DFT results

We ran DFT-r2SCAN on Y3Ga3Al2SnO14 (P321, trigonal) and found that its atomic volume is 12.1 A^3/atom.
In the lab, Ba3V2O8 (R-3m) shows a volume of 15.70 Å³/atom (diffraction). When barium orthovanadate (Ba3V2O8) (R-3m, rhombohedral) is calculated with r2SCAN+rVV10, the atomic volume is 15.7 A^3/atom.